DFT results

| compound | symmetry | functional | remark | result | expt. |
|---|---|---|---|---|---|
| Na2TaNbO6 | Fm-3m | MACE-MPA-0 (machine-learned potential) | - | modulus of rigidity (Hill average) 99.45 GPa; modulus of elasticity (Hill average) 252.5 GPa; structural energy difference relative to the P4mm form 3.40 meV atom⁻¹ | - |
| Co (cobalt metal) | Fm-3m, no. 225 | EAM (force field) | - | modulus of rigidity (Hill average) 59.92 GPa; modulus of elasticity (Hill average) 161.4 GPa; elastic stiffness c11 213.5 GPa; elastic stiffness c12 157.4 GPa; elastic stiffness c44 99.07 GPa | Young's modulus 199.7 GPa (β (fcc), 298 K), C11 225 GPa (298 K), C12 160 GPa (298 K), C44 92 GPa (298 K); Co (P63/mmc): shear modulus 77 GPa (polycrystal, 298 K) |
| MgZnO2 | Pmn2_1, no. 31 | LDA | - | modulus of rigidity (Hill average) 41.68 GPa; modulus of elasticity (Hill average) 114.1 GPa | - |
| Mo3ZrNb2N6 | P3m1, no. 156 | PET-OMat-S (machine-learned potential) | - | modulus of rigidity (Hill average) 65.11 GPa; modulus of elasticity (Hill average) 180.5 GPa; elastic stiffness c11 366.3 GPa; elastic stiffness c12 287.6 GPa; elastic stiffness c13 175.5 GPa; elastic stiffness c33 376.8 GPa | - |
| diamond cubic elemental silicon | Fd-3m, no. 227 | SCC-DFTB (tight binding) | - | modulus of rigidity (Hill average) 61.96 GPa; modulus of elasticity (Hill average) 153.5 GPa; structural energy difference relative to the Cmcm form -128.9 meV atom⁻¹; ν (Hill average) 0.238; H_V (empirical estimate) 9.356 GPa | shear modulus 65 GPa, Young's modulus 160 GPa (300 K, nominal value), Poisson's ratio 0.28 (diamond cubic, 300 K, (100) orientation), Knoop hardness 11.28 GPa (diamond, 300 K) |
| Na3AsSe4 | I-43m, no. 217 | PET-OMAD-S (machine-learned potential) | - | modulus of rigidity (Hill average) 6.14 GPa; modulus of elasticity (Hill average) 16.93 GPa; elastic stiffness c11 42.83 GPa; elastic stiffness c12 13.56 GPa; elastic stiffness c44 3.12 GPa; ν (Hill average) 0.379 | - |
| Sn3Si7 | R3m, no. 160 | LDA | - | modulus of rigidity (Hill average) 50.31 GPa; modulus of elasticity (Hill average) 123.5 GPa; elastic stiffness c11 147.9 GPa; elastic stiffness c12 42.26 GPa; elastic stiffness c13 34.70 GPa; elastic stiffness c33 161.9 GPa | - |
| ScIn3Al2N6 | Cm, no. 8 | PET-OMat-S (machine-learned potential) | - | modulus of rigidity (Hill average) 65.09 GPa; modulus of elasticity (Hill average) 169.0 GPa; ν (Hill average) 0.298; polycrystalline longitudinal elastic wave velocity v_l 6.560 km/s; polycrystalline shear wave velocity 3.518 km/s; Debye temperature derived from elastic moduli 486.7 K | - |
| CdSnGa4O8 | F-43m | MACE-MPA-0 (machine-learned potential) | - | modulus of rigidity (Hill average) 20.41 GPa; modulus of elasticity (Hill average) 58.10 GPa; elastic stiffness c11 155.3 GPa; elastic stiffness c12 111.5 GPa; elastic stiffness c44 19.45 GPa; ν (Hill average) 0.423 | - |
| Sn3Ge3N8 | R-3m, no. 166 | r2SCAN+D3(BJ)-ATM | - | modulus of rigidity (Hill average) 143.1 GPa; modulus of elasticity (Hill average) 350.9 GPa; elastic stiffness c11 419.4 GPa; elastic stiffness c12 115.3 GPa; elastic stiffness c13 96.61 GPa | - |
| TaNb2Bi3 | Cm, no. 8 | PBE | doubtful | modulus of rigidity (Hill average) 44.15 GPa; modulus of elasticity (Hill average) 116.9 GPa; ν (Hill average) 0.324; polycrystalline longitudinal elastic wave velocity v_l 3.789 km/s; polycrystalline shear wave velocity 1.933 km/s; Debye temperature derived from elastic moduli 225.9 K | - |
| B1 magnesium monoxide | - | PET-MAD-S 1.6 (machine-learned potential) | - | modulus of rigidity (Hill average) 137.0 GPa; modulus of elasticity (Hill average) 320.9 GPa; elastic stiffness c11 310.5 GPa; elastic stiffness c12 88.61 GPa; elastic stiffness c44 157.8 GPa; ν (Hill average) 0.171 | shear modulus 130.3 GPa (periclase, 298 K, isotropic average), Young's modulus 310 GPa (ceramic, typical value), C11 291 GPa (single crystal), C12 92 GPa (cubic, single crystal, 298 K), C44 155 GPa (rocksalt (cubic periclase), single crystal, 300 K, Brillouin light scattering), Poisson's ratio 0.183 (300 K, isotropic average from single-crystal constants) |
| rock-salt LaSb | Fm-3m | MACE-MPA-0 (machine-learned potential) | - | modulus of rigidity (Hill average) 31.46 GPa; modulus of elasticity (Hill average) 77.94 GPa; elastic stiffness c11 118.9 GPa; elastic stiffness c12 15.11 GPa; elastic stiffness c44 22.23 GPa; ν (Hill average) 0.239 | - |
| Ga5PAs4 | R3m, no. 160 | GFN1-xTB (tight binding) | - | modulus of rigidity (Hill average) 31.30 GPa; modulus of elasticity (Hill average) 79.75 GPa; elastic stiffness c11 105.5 GPa; elastic stiffness c12 38.48 GPa; elastic stiffness c13 32.23 GPa; elastic stiffness c33 112.2 GPa | - |
| Cd5HgSe2Te4 | P3m1, no. 156 | PET-MAD-S 1.6 (machine-learned potential) | - | modulus of rigidity (Hill average) 10.69 GPa; modulus of elasticity (Hill average) 29.45 GPa; elastic stiffness c11 54.95 GPa; elastic stiffness c12 34.36 GPa; elastic stiffness c13 28.67 GPa; elastic stiffness c33 69.21 GPa | - |
| PtIr2CoSi4 | Pm, no. 6 | SevenNet-0 (machine-learned potential) | - | modulus of rigidity (Hill average) 47.56 GPa; modulus of elasticity (Hill average) 130.6 GPa | - |
| BaTaSbO6 | F-43m | MACE-MPA-0+D3(BJ) (machine-learned potential) | - | modulus of rigidity (Hill average) 109.8 GPa; modulus of elasticity (Hill average) 272.1 GPa; elastic stiffness c11 359.6 GPa; elastic stiffness c12 81.25 GPa; elastic stiffness c44 93.57 GPa; ν (Hill average) 0.239 | - |
| Zr5Al2C3 | R-3m, no. 166 | PET-OMAD-S (machine-learned potential) | - | modulus of rigidity (Hill average) 84.00 GPa; modulus of elasticity (Hill average) 205.5 GPa; elastic stiffness c11 251.8 GPa; elastic stiffness c12 74.86 GPa; elastic stiffness c13 67.13 GPa; elastic stiffness c33 199.8 GPa | - |
| RuNiSi4 | R-3m | MACE-MPA-0 (machine-learned potential) | - | modulus of rigidity (Hill average) 16.59 GPa; modulus of elasticity (Hill average) 48.06 GPa; elastic stiffness c11 170.0 GPa; elastic stiffness c12 139.3 GPa; elastic stiffness c13 146.0 GPa; elastic stiffness c33 228.1 GPa | - |
| Nb3W3Al2 | Pmm2, no. 25 | PET-MAD-S 1.6 (machine-learned potential) | - | modulus of rigidity (Hill average) 103.1 GPa; modulus of elasticity (Hill average) 258.2 GPa; ν (Hill average) 0.253; polycrystalline longitudinal elastic wave velocity v_l 5.258 km/s; polycrystalline shear wave velocity 3.025 km/s; Debye temperature derived from elastic moduli 394.5 K | - |
| TaSnS8 | P422, no. 89 | PET-OMat-S (machine-learned potential) | - | modulus of rigidity (Hill average) 24.06 GPa; modulus of elasticity (Hill average) 60.60 GPa; elastic stiffness c11 86.30 GPa; elastic stiffness c12 38.64 GPa; elastic stiffness c13 13.41 GPa; elastic stiffness c33 78.90 GPa | - |
| Sn3Ge2Si | P3m1 | GFN1-xTB (tight binding) | - | modulus of rigidity (Hill average) 22.18 GPa; modulus of elasticity (Hill average) 59.79 GPa; elastic stiffness c11 99.64 GPa; elastic stiffness c12 48.38 GPa; elastic stiffness c13 48.87 GPa; elastic stiffness c33 98.02 GPa | - |
| Pr2CuS4 | I4/mmm, no. 139 | SevenNet-0 (machine-learned potential) | - | modulus of rigidity (Hill average) 25.18 GPa; modulus of elasticity (Hill average) 69.24 GPa; elastic stiffness c11 168.0 GPa; elastic stiffness c12 52.66 GPa; elastic stiffness c13 59.35 GPa; elastic stiffness c33 153.0 GPa | - |
| rhombohedral dibismuth triselenide | R-3m, no. 166 | PBE+D3(BJ) | - | modulus of rigidity (Hill average) 24.16 GPa; modulus of elasticity (Hill average) 60.15 GPa; elastic stiffness c11 87.13 GPa; elastic stiffness c12 23.67 GPa; elastic stiffness c13 25.25 GPa | Bi2Se3 (rhombohedral, R-3m): Young's modulus 58.6 GPa (298 K, 360 nm polycrystalline (001)-oriented film on sapphire, nanoindentation) |